Calculated properties

When trigonal CdGaCsBr6 in P312 is calculated with DD-r²SCANH, the calculated smallest valence-to-conduction band gap at the same k-point is 5.326 eV.
When monoclinic InAlK2O4 in P2/m is calculated with GW (G₀W₀@HSE06), the calculated smallest valence-to-conduction band gap at the same k-point is 5.574 eV.
When rhombohedral Zn4Cd3Se7 in R3m (+2% (0001) biaxial strain) is calculated with DFT-r2SCAN, the calculated smallest valence-to-conduction band gap at the same k-point is 1.231 eV.
We ran HSE06+D3(BJ) on monoclinic N2S3O in Cc (at 4 gigapascals) and found that its calculated smallest valence-to-conduction band gap at the same k-point is 3.068 eV.
When monoclinic Zn2K3RbAs2H2 in Pm (uniaxial [001] strain of -2.4%) is calculated with GW (G₀W₀@PBEsol), the calculated smallest valence-to-conduction band gap at the same k-point is 2.714 eV.
We ran DFT (LDA) on tetragonal BaCsCl3 in P4/mbm and found that its calculated smallest valence-to-conduction band gap at the same k-point is 4.679 eV.
We ran SG4 on rock-salt AlN and found that its calculated smallest valence-to-conduction band gap at the same k-point is 5.630 eV. Experimentally, AlN (F-43m) has a smallest direct gap of 5.93 eV (film, spectroscopic ellipsometry).
We ran TASK on B1 ZnO (uniaxial strain ∥ [001]: +1%, transverse dimensions constant) and found that its calculated smallest valence-to-conduction band gap at the same k-point is 3.771 eV. In experiments on unstrained ZnO (wurtzite, P63mc), the band gap is 3.35 eV (300 K, direct).
We ran WC on orthorhombic Ca2Sr2AsS2Cl in Imm2 and found that its calculated smallest valence-to-conduction band gap at the same k-point is 1.095 eV.
We ran optB88-vdW on rhombohedral LuYO3 in R32 and found that its calculated smallest valence-to-conduction band gap at the same k-point is 4.376 eV.
When monoclinic ordered Cs0.25Rb0.75Cl2 in Cm is calculated with DFT-HSE06, the calculated smallest valence-to-conduction band gap at the same k-point is 3.361 eV.
We ran DD-RSH-CAM on Ba2ZrTiN4 in P4mm and found that its calculated smallest valence-to-conduction band gap at the same k-point is 2.392 eV.